Calculated properties

orthorhombic Hf₃TiBi₄ intermetallic [Pmmn, orthorhombic], neutral Bi_Ti center, pure-element reservoirs, 32-atom supercell; r²SCAN+D3(BJ); energy of formation 1.7 eV
tetragonal tantalum tetratelluride [P4/mcc, tetragonal]; DFT-r2SCAN; lattice parameter a 6.631 angstrom; unit-cell parameter c 6.916 angstrom [experiment: a = 6.51, c = 6.81 Å (powder X-ray diffraction)]
orthorhombic Au₆Cu₅ intermetallic [Immm, orthorhombic], Ag_Au center (next to 5 Au and 6 Cu), 1/18 substitution; DFT-r2SCAN (remark: doubtful: the cells may differ in a second way, such as a distortion that only some of them made, so their differences needn't come from the stated change); near-Fermi-level density of states (DOS, window half-width ≈ 0.4 eV) 0.285 states/eV per atom
Sr2Ti2Bi2OF2 [I4/mmm], (100) surface, 6.1 Å film; DFT-r2SCAN; average nearest-neighbor distance 2.349 angstrom; distance between the top and bottom atomic planes of the slab 4.507 angstrom; shortest nearest-neighbor distance 1.932 angstrom
monoclinic Pb₅SSe₂Te₂ [C2/m, monoclinic]; DFT-PBEsol (remark: doubtful: it relaxed to a cell whose proportions differ from the given one's by over 8%); Debye temperature from elastic constants 200.0 K
orthorhombic calcium orthostannate [Pbam, orthorhombic], Nb_Sn center, 1/4 substitution; LAK (remark: doubtful: it includes the strain energy of another functional's geometry); energy of substitution -2.1 eV
tetragonal iron thallium sulfide (Fe₂TlS₂) [I4/mmm, tetragonal], (100) slab, t_film = 5.4 Å; BEEF-vdW (remark: doubtful); near-Fermi-level density of states (DOS, window half-width ≈ 0.2 eV) 0.594 states/eV per atom; spin polarisation near the Fermi level -42.54 %; highest spin magnetic moment among all atomic sites 1.897 Bohr magnetons
SnCr2Te4 [I41/amd], neutral Sn vacancy, 28-atom cell; DFT-r2SCAN; net spin magnetization integrated over the cell 24 Bohr magnetons; highest spin magnetic moment among all atomic sites 3.462 Bohr magnetons
ScZrIn [P63/mmc], (10-10) surface, 17.3 Å film; HSEsol+SOC; calculated band-gap energy 0.0 eV
monoclinic tantalum molybdenum ruthenium germanide (TaMo₂RuGe₈) [Pm, monoclinic], neutral Bᵢ center, pure-element reservoirs, 24-atom supercell; r²SCAN+rVV10; energy of formation 2.1 eV
CdGeTeO6 [P312]; DFT-r2SCAN; volume per atom 12 Å³/atom
rhombohedral Te₃As₄ [R3̄m, rhombohedral], P_As center (3-fold site), 1/16 substitution; rVV10 (remark: doubtful); near-Fermi-level density of states (DOS, window half-width ≈ 0.4 eV) 0.206 states/eV per atom